Calculated properties

optB88-vdW predicts that a (010) slab of orthorhombic Nb₃CN₂ (space group Immm) (4.4 Å film) (remark: doubtful: it includes the strain energy of another functional's geometry) has a specific surface energy of 1.53 J/m2.
r2SCAN predicts that a (010) slab of orthorhombic pentalithium aluminate (Li₅AlO₄) (space group Pmmn) (6.4 Å film) has a mean nearest-neighbor separation of 1.809 Å, a slab thickness between the outermost nuclei of 5.971 Å and a min. internuclear distance of 1.739 Å.
PBE+D3(BJ) predicts that Sn2PtS4Se2 (space group P3m1) has a stiffness matrix element C33 of 29.97 GPa and a stiffness matrix element C44 of 14.34 GPa.
PET-OMat-S (machine-learned potential) predicts that cubic intermetallic Ta₆SnPb (space group Pm-3) has a V/N of 19.1 Å³ per atom.
PBEsol predicts that a (110) slab of B2 caesium hydride (10.9 Å film) has an E_vac − E_CBM of 0.73 eV.
PBE gives cubic AlGa₃P₄ (aluminum gallium phosphide) (space group P-43m) an ε_s of 12.2.
PBE predicts that a (001) slab of rutile-type iridium(IV) oxide (6.3 Å film) (remark: doubtful: it includes the strain energy of another functional's geometry) has a specific surface energy of 2.24 J/m2.
PBEsol predicts that the (100) surface of BiSbSe3 (space group Pnma) (5.8 Å film) has a specific surface energy of 0.12 J/m2.
PBEsol predicts that a sheet of Zr4S4TeSe3 has an E_vac − E_CBM of 5.23 eV.
rev-vdW-DF2 predicts that alpha-molybdenum(IV) telluride has a unit-cell parameter a of 3.534 Å, a c of 14.06 Å, a D_calc of 7.667 g/cm3, a mean nearest-neighbor separation of 2.731 Å and an average interlayer spacing of 7.032 Å. Experiment gives MoTe2 (P63/mmc) a = 3.52, c = 13.97 Å (hexagonal) and a density of 7.7 g/cm³ (hexagonal, 298 K).
LDA gives a Ga_Se⁰ center (site 3 of 4) in trigonal InGa₃Se₄ (indium gallium selenide) (space group P3m1) (32-atom cell) (remark: doubtful: the moment doesn't fit the electron count, so bands are partly filled on this k-mesh) a net magnetic moment of the simulation cell (spin only) of 0.557 μB and a maximum atom-resolved spin moment of 0.188 μB.
LDA predicts that cubic cadmium(II) telluride (space group F-43m) has a V/N of 33.1 Å³ per atom. Measurements on it find a volume of 34.01 Å³/atom (diffraction).
vdW-DF-cx gives a Mg_Mn center in full-Heusler Ni₂MnSn (25% Mg) an electronic DOS in a window of about ±0.4 eV centered on the Fermi energy of 0.598 states/eV per atom, a spin polarization ratio near the Fermi energy of -17.79 %, a net magnetic moment of the simulation cell (spin only) of 11.71 μB and a maximum atom-resolved spin moment of 3.375 μB.
PET-OMat-S (machine-learned potential) gives the (010) surface of TiNb2N3 (space group Cmcm) (15.3 Å film) a specific surface energy of 1.77 J/m2.
PBE predicts that a Zr_Ta center in monoclinic lutetium orthotantalate (LuTaO₄) (space group P2/c) (1 in 4) has a unit-cell parameter a of 5.046 Å, a b-axis length of 5.760 Å, a c of 5.285 Å, a mean distance between the dopant and its 6 nearest neighbours of 2.121 Å and a per-atom volume change ΔV/V_0 of 1.645 %.
r2SCAN gives a (0001) slab of hexagonal germanium(IV) oxide (11.4 Å film) a computed VBM–CBM gap of 4.37 eV. Experimentally, bulk GeO2 (hexagonal, quartz type, P3121) has a band gap of 6.6 eV.
PBE gives monoclinic YScSi₂O₇ (space group C2) an average distance between Sc and its 6 nearest neighbours of 2.136 Å and an average distance between Y and its 6 nearest neighbours of 2.293 Å.
r2SCAN+D3(BJ) predicts that an Al_Ga center in orthorhombic gallium mononitride (GaN) (space group Cmc2₁) (under +1.2% of biaxial strain in the (11-20) plane, 1 in 16) (remark: doubtful: it includes the strain energy of another functional's geometry) has a substitutional energy of -1.98 eV.
r2SCAN gives a neutral Sr vacancy in BaSrTi2O6 (space group R3m) (40-atom cell, from the pure elements) a ΔE_f of 9.74 eV.
PBE gives an Oᵢ⁰ center in trigonal InGaNAs (space group P3m1) (36-atom cell) a maximum displacement of a host atom from its unrelaxed position of 0.401 Å.
PBEsol gives a (10-10) slab of trigonal Ti₂NbN₃ (titanium niobium nitride) (space group P-3m1) (5.2 Å film) a work function φ of 4.14 eV.
PBEsol predicts that t-tellurium has a V/N of 31.7 Å³ per atom. Experiment gives it a volume of 33.94 Å³/atom (diffraction).
PBE gives a (100) slab of orthorhombic WMoGe₂Si₂ (space group Cmmm) (4.7 Å film) a computed VBM–CBM gap of 0.00 eV.
PBEsol gives a (010) slab of orthorhombic distrontium silicide (Sr₂Si) (space group Pnma) (10.2 Å film) a specific surface energy of 0.66 J/m2.